Computed values

half-Heusler hafnium nickel tin by PBEsol → theoretical minimum direct band gap 1.113 eV
wurtzite InAs [P63mc], at 1 GPa by HSE06 → theoretical minimum direct band gap 0.290 eV; vs experimental value: InAs (wurtzite, P63mc): band gap = 0.48 eV (nanostructure, 10 K, polarized photocurrent spectroscopy)
CdZnTe2 [P3m1], -0.75% biaxial strain in the (0001) plane by PBEsol+D3 → theoretical minimum direct band gap 1.058 eV
As2 Ge1 S1 Te3, nanosheet, on the lattice of GeSb2STe3 by LDA (remark: doubtful: the gap is so narrow that the bands may be crossed or inverted) → theoretical minimum direct band gap 0.209 eV